{"formula": "MoW₂O₉", "sg": "P4/mmm", "case": "under 2.5 GPa", "xc": "GGA-PBE", "atomic volume [Å³ per atom]": 13.9}
{"formula": "AuRb", "sg": "Pm3̄m", "xc": "DFT-LDA", "atomic volume [Å³ per atom]": 29.5, "measured": "volume = 34.41 Å³/atom (293 K, diffraction)"}
{"formula": "Pd₂LaGe₂", "sg": "I4/mmm", "case": "uniaxial strain ε = +1% along [100]", "xc": "SevenNet-0 (machine-learned potential)", "atomic volume [Å³ per atom]": 19.9}
{"formula": "Ge3Si2", "sg": "R3m", "case": "+3% biaxial strain in the (100) plane", "xc": "SevenNet-l3i5 (machine-learned potential)", "atomic volume [Å³ per atom]": 23.1}
{"formula": "antiperovskite Ca3PbO", "sg": "Pm-3m", "case": "at 3 GPa", "xc": "GGA-PBE", "atomic volume [Å³ per atom]": 22.0, "measured": "Ca3PbO (Pm-3m) at ambient pressure: volume = 22.77 Å³/atom (diffraction)"}
{"formula": "Ti₃ScN₄", "sg": "Pm3̄m", "case": "+1% isotropic strain within the (001) plane", "xc": "PET-OMAD-S (machine-learned potential)", "atomic volume [Å³ per atom]": 9.8}
{"formula": "Ta2W3CN4", "sg": "Amm2", "case": "+0.5% uniaxial strain along [001]", "xc": "GGA-PBEsol", "atomic volume [Å³ per atom]": 10.4}
{"formula": "ordered InSe₀.₅S₀.₅", "sg": "Pm", "xc": "PBE+D3(BJ)", "atomic volume [Å³ per atom]": 27.8}
{"formula": "FeMnP₂O₈", "sg": "Pmc2₁", "xc": "PBE+U", "atomic volume [Å³ per atom]": 12.0}
{"formula": "AuSc₂NaO₄", "sg": "C2/m", "xc": "GGA-PBE", "atomic volume [Å³ per atom]": 14.3}
{"formula": "MoCrB8", "sg": "C2/m", "case": "at 6 GPa", "xc": "PET-OMat-S (machine-learned potential)", "atomic volume [Å³ per atom]": 7.8}
{"formula": "B1 CsBr", "xc": "LAK", "atomic volume [Å³ per atom]": 48.2}
{"formula": "anhydrite II (CaSO₄)", "xc": "DFT-LDA", "atomic volume [Å³ per atom]": 12.2, "measured": "volume = 12.72 Å³/atom (diffraction)"}
{"formula": "Ca2FeH6", "sg": "Fm-3m", "xc": "GGA-PBEsol", "atomic volume [Å³ per atom]": 9.2}
{"formula": "face-centered cubic Pd", "case": "under 10 GPa", "xc": "MEAM (force field)", "atomic volume [Å³ per atom]": 14.1, "measured": "Pd (Fm-3m) at ambient pressure: volume = 14.71 Å³/atom (diffraction)"}
{"formula": "In4TeSe2S", "sg": "P3m1", "xc": "SevenNet-l3i5+D3(BJ) (machine-learned potential)", "atomic volume [Å³ per atom]": 30.4}